Q: What does PET-OMat-S (machine-learned potential) give for hexagonal Zr$_6$GaSn [P$\bar{6}$m2] (-3% (0001) biaxial strain)?
A: The atomic volume is 21 Å³ per atom.

Task: estimate the LDA result for cubic potassium iodide (KI) [Fm$\bar{3}$m] (at 4.5 GPa).
Answer: atomic volume 33 Å³ per atom
In experiments on KI (Fm-3m) at ambient pressure, the volume is 43.78 Å³/atom (diffraction).

Task: estimate the r²SCAN result for tetragonal TaVO$_5$ [I4mm].
Answer: atomic volume 17 Å³ per atom
Experimentally, TaVO5 (Pnma) has a volume of 16.19 Å³/atom (diffraction).

Task: estimate the GGA-PBE result for tetragonal ruthenia (RuO$_2$) [I4$_1$/amd].
Answer: atomic volume 12 Å³ per atom
Measurements on RuO2 (P42/mnm) find a volume of 10.46 Å³/atom (diffraction).

Q: What does PET-MAD-S 1.6 (machine-learned potential) give for SnGe2Te3 [P-3m1]?
A: The atomic volume is 29 Å³ per atom.

Task: estimate the GGA-PBE result for rhombohedral CdZnS$_2$ [R3m].
Answer: atomic volume 23 Å³ per atom

Q: What does rigid-ion Morse (force field) give for monoclinic GeSi$_3$O$_8$ [C2] (-2.25% (001) biaxial strain)?
A: The atomic volume is 14 Å³ per atom.

Task: estimate the GFN1-xTB (tight binding) result for monoclinic In$_3$GaN$_4$ [Cm] (46% unlike-species pairs, Cm ordering).
Answer: atomic volume 16 Å³ per atom

Q: What does GGA-PBEsol give for La5Si5I3 [C2/m] (-2% biaxial strain in the (001) plane)?
A: The atomic volume is 28 Å³ per atom.

Task: estimate the MACE-MPA-0 (machine-learned potential) result for cubic KFe$_2$S$_6$ [Fd$\bar{3}$m] (at 2 GPa) (remark: not the ground state).
Answer: atomic volume 19 Å³ per atom

Task: estimate the MEAM (force field) result for Co2Pd [P-3m1].
Answer: atomic volume 12 Å³ per atom

Task: estimate the GGA-PBEsol result for trigonal AuCuSn$_2$ [P$\bar{3}$m1].
Answer: atomic volume 20 Å³ per atom

Task: estimate the PET-OMat-S (machine-learned potential) result for IrMoO5 [Amm2].
Answer: atomic volume 13 Å³ per atom

Q: What does GGA-PBEsol give for rhombohedral KTlO$_2$ [R$\bar{3}$m]?
A: The atomic volume is 16 Å³ per atom.

Task: estimate the r²SCAN result for GaAl2As3 [Cm] (Cm order with 44% unlike pairs).
Answer: atomic volume 23 Å³ per atom

Task: estimate the MACE-MPA-0+D3(BJ) (machine-learned potential) result for trigonal MgZn$_5$O$_6$ [P3m1] (-0.8% (10$\bar{1}$0) biaxial strain).
Answer: atomic volume 12 Å³ per atom

Q: What does Stillinger-Weber (force field) give for tetragonal ZnHgTe$_2$ [P$\bar{4}$m2]?
A: The atomic volume is 31 Å³ per atom.

Task: estimate the GGA-PBE result for monoclinic Ru$_2$PtNiAl$_4$ [Pm].
Answer: atomic volume 15 Å³ per atom

Q: What does CHGNet 0.3.0 (machine-learned potential) give for trigonal cesium scandium double molybdate (CsScMo$_2$O$_8$) [P$\bar{3}$m1] (uniaxial strain ε = -0.5% along [1$\bar{1}$00])?
A: The atomic volume is 21 Å³ per atom.

Task: estimate the GGA-PBE result for monoclinic CoPd$_2$Mn [Cm].
Answer: atomic volume 14 Å³ per atom

Task: estimate the r²SCAN+D3(BJ) result for monoclinic W$_2$Se$_3$S [Cm] (+1.6% (001) biaxial strain).
Answer: atomic volume 20 Å³ per atom

Q: What does PET-OMat-S (machine-learned potential) give for trigonal SrGaGeH [P3m1]?
A: The atomic volume is 20 Å³ per atom.

Q: What does MACE-MPA-0 (machine-learned potential) give for monoclinic Ge$_3$Si$_3$N$_8$ [Cc]?
A: The atomic volume is 12 Å³ per atom.

Task: estimate the GGA-PBEsol result for tetragonal Hf$_3$ZrO$_8$ [I$\bar{4}$2m] (uniaxial strain ε = +2% along [001]).
Answer: atomic volume 11 Å³ per atom

Q: What does LDA give for hexagonal MnNiP [P$\bar{6}$2m]?
A: The atomic volume is 11 Å³ per atom.

Q: What does MACE-MPA-0 (machine-learned potential) give for orthorhombic MoNbO$_4$ [Cmmm] (remark: doubtful: it relaxed to a cell whose proportions differ from the given one's by over 8%)?
A: The atomic volume is 13 Å³ per atom.

Task: estimate the MACE-MPA-0 (machine-learned potential) result for δ-WN [P-6m2] (-1.5% uniaxial strain along [11-20]).
Answer: atomic volume 10 Å³ per atom
When unstrained WN (P-6m2) is measured, the volume is 10.23 Å³/atom (diffraction).

Task: estimate the GGA-PBEsol result for CaCu5-type LaCo5 [P6/mmm] (+1.6% biaxial strain in the (11-20) plane).
Answer: atomic volume 14 Å³ per atom
Experimentally, unstrained LaCo5 (P6/mmm) has a volume of 14.96 Å³/atom (diffraction).

Q: What does r²SCAN+D3(BJ) give for orthorhombic NbNCl [Pmn2$_1$]?
A: The atomic volume is 19 Å³ per atom.

Q: What does PET-MAD-S 1.6 (machine-learned potential) give for tetragonal Ag$_2$AlGaTe$_4$ [I$\bar{4}$]?
A: The atomic volume is 31 Å³ per atom.

Task: estimate the GGA-PBE result for tetragonal BVO$_4$ [I$\bar{4}$] (at 2 GPa).
Answer: atomic volume 14 Å³ per atom

Task: estimate the GGA-PBEsol result for Sc3InN4 [R-3m].
Answer: atomic volume 12 Å³ per atom